Computed values

Formula & Symmetry & Case & Method & Remark & Result & lab value \\
\hline
HfZr2TaS8 & P2 & sheet, 1 layer & r2SCAN+D3(BJ) & doubtful: it includes the strain energy of another functional's geometry & ΔH$_f$ -1.62 eV per atom & - \\
rock-salt titanium nitride & - & (110) face, film 4.5 angstroms in thickness & DFT-r2SCAN & - & DOS at the Fermi level 0.484 states/eV per atom & - \\
Mg2Zn3SeTe4 & Cm & neutral Mg vacancy (next to 4 Te), 30-atom cell & DFT-PBE & doubtful & total spin magnetic moment of the cell 0.240 μ_B; highest spin moment of any atom 0.050 μ_B & - \\
tetragonal Sc$_2$AsPO$_8$ & I-4m2 & - & DFT-PBEsol & - & bulk modulus 160 GPa & - \\
tetragonal CoCu$_2$ & I4/mmm & - & WC & - & N(E) within ~0.2 eV of E$_F$ 0.837 states/eV per atom; average Fermi velocity 3.508 10⁵ m/s; spin polarization ratio near the Fermi energy -62.09 %; highest spin moment of any atom 1.659 μ_B & - \\
Sb2Te2S & - & sheet & PBEsol+D3(BJ) & - & conduction band minimum below the vacuum level 4.43 eV & - \\
scheelite-type lead tungstate & I4$_1$/a & (001) face, film 6.0 angstroms in thickness & MS2 & - & conduction band minimum below the vacuum level 3.47 eV & - \\
hcp Gd & P63/mmc & (0001) surface, 8.7 Å film & WC & - & highest spin moment of any atom 7.269 μ_B & - \\
tetragonal ordered Sn$_{0.25}$Ge$_{0.75}$S$_2$ & I-42m & - & PBE+D3(BJ) & - & orientationally averaged effective hole mass (harmonic average) 1.534 m₀; Voigt–Reuss–Hill shear modulus 16.45 GPa; aggregate Young's modulus Y (VRH) 41.84 GPa; highest Γ-point phonon frequency of the simulation cell 434.8 cm⁻¹; energy of mixing ΔE$_{mix}$ (reference states: GeS$_2$ and SnS$_2$, both in space group P42/nmc) 5.136 meV per atom; polycrystalline Poisson's ratio ν (Hill average) 0.272 & - \\
Sn2S3Se & P21/m & sheet, 2 layers & DFT-r2SCAN & - & theoretical E$_g$ (direct) 1.337 eV & - \\
trigonal Li$_2$MnN$_2$ & P-3m1 & C$_{N}$ defect, 12.5% C substitution & DFT (LDA) & - & total spin magnetic moment of the cell 11 μ_B; highest spin moment of any atom 2.975 μ_B & - \\
C40 chromium disilicide & - & (0001) face, film 6.4 angstroms in thickness & DFT-r2SCAN & doubtful & work function Φ 4.23 eV & CrSi2 (P6222): work function = 3.9 eV (approximate mid-value of reported values) \\
monoclinic Sc$_5$InO$_9$ & Cm & - & DFT-PBE & doubtful & electron band mass 1.13 m₀ & - \\
orthorhombic YSc$_2$AlN$_4$ & Pmmm & - & DFT-r2SCAN & doubtful: it includes the strain energy of another functional's geometry & ΔH$_f$ -1.82 eV per atom & - \\
rhombohedral dicalcium nitride (Ca$_2$N) & R-3m & (11-20) face, film 8.9 angstroms in thickness & DFT (LDA) & - & work function Φ 2.49 eV & Ca2N (R-3m): work function = 3.5 eV (photoemission) \\
trigonal TiCoNi$_2$Al$_2$ & P3m1 & (11-20) face, film 6.2 angstroms in thickness & vdW-DF2 & - & work function Φ 4.35 eV & - \\
KScSTe & R3m & (11-20) surface, 8.1 Å film & PET-OMat-S (machine-learned potential) & - & E$_{surf}$ 0.32 J/m2 & - \\
orthorhombic IrNiSi$_2$ & Pmn2$_1$ & (100) face, film 5.2 angstroms in thickness & vdW-DF-C09 & - & N(E) within ~0.2 eV of E$_F$ 0.435 states/eV per atom & - \\
triclinic In$_2$Ga$_3$AsN$_4$ & P1 & - & DFT-PBEsol & doubtful: the gap is so narrow that the bands may be inverted & orientationally averaged effective hole mass (harmonic average) 0.077 m₀ & - \\
monoclinic Hf$_2$SSe$_2$Te & Cm & two-dimensional crystal, 1L & PBE+D3(BJ) & - & average nearest-neighbor distance 2.639 Å; thickness d from the bottommost to the topmost atom 3.486 Å; cell length a 3.737 Å; b 6.473 Å & - \\
2H-Si$_{0.5}$Ge$_{0.5}$ & - & (11-20) face, 7.9 Å slab, dangling bonds saturated with H & DFT-PBE & - & conduction band minimum below the vacuum level 3.08 eV & - \\
tetragonal SrCaAu$_4$O$_8$ & I-4 & - & revPBE & doubtful & orientationally averaged effective hole mass (harmonic average) 3.889 m₀ & - \\
ZrGeO4 & Cmmm & (010) surface, 6.7 Å film & DFT-PBEsol & - & theoretical E$_g$ (direct) 1.838 eV & - \\
trigonal selenium & - & - & PBE+D3(BJ) & - & cell length a 4.059 Å; lattice parameter c 5.137 Å & a = 4.364, c = 4.959 Å (trigonal A8, 298 K) \\
monoclinic magnesium metavanadate (MgV$_2$O$_6$) & C2/m & (110) face, film 9.8 angstroms in thickness & DFT-PBEsol & - & average nearest-neighbor distance 1.720 Å; film thickness (nucleus to nucleus) 8.432 Å; shortest interatomic distance d$_{min}$ 1.634 Å & - \\
2H-tin disulfide & - & two-dimensional crystal, 1L & PBEsol+D3(BJ) & - & E$_{vac}$ − E$_{VBM}$ 6.76 eV & SnS2 (P-3m1): ionisation energy = 6.44 eV (single crystal, 300 K, slight surface contamination, possible band bending, XPS) \\
monoclinic magnesium metasilicate (MgSiO$_3$) & C2/m & (100) face, film 15.5 angstroms in thickness & rigid-ion Morse (force field) & - & E$_{surf}$ 1.23 J/m2 & - \\
orthorhombic CoAuSi$_2$ & Pmn2$_1$ & (010) face, film 11.0 angstroms in thickness & BLYP & - & N(E) within ~0.2 eV of E$_F$ 0.361 states/eV per atom & - \\
cubic CoCu$_3$ & Pm-3m & - & PW91 & - & total magnetic moment per atom 0.30 Bohr magnetons per atom & - \\
spinel cobalt gallate & - & Va$_{Ga}^{×}$ defect, periodic cell with 28 atoms & DFT-PBEsol & doubtful & theoretical largest E$_g$ near the Fermi energy 0.310 eV & undoped CoGa2O4 (spinel, Fd-3m): band gap = 3.55 eV \\
monoclinic Ti$_3$MoSi$_2$C$_6$ & C2 & (100) face, film 14.5 angstroms in thickness & DFT-r2SCAN & - & average nearest-neighbor distance 1.910 Å; film thickness (nucleus to nucleus) 13.02 Å; shortest interatomic distance d$_{min}$ 1.812 Å & - \\
orthorhombic TiZr$_2$NbO$_8$ & Pmmm & - & DFT-PBE & doubtful & N(E) within ~0.4 eV of E$_F$ 0.318 states/eV per atom & - \\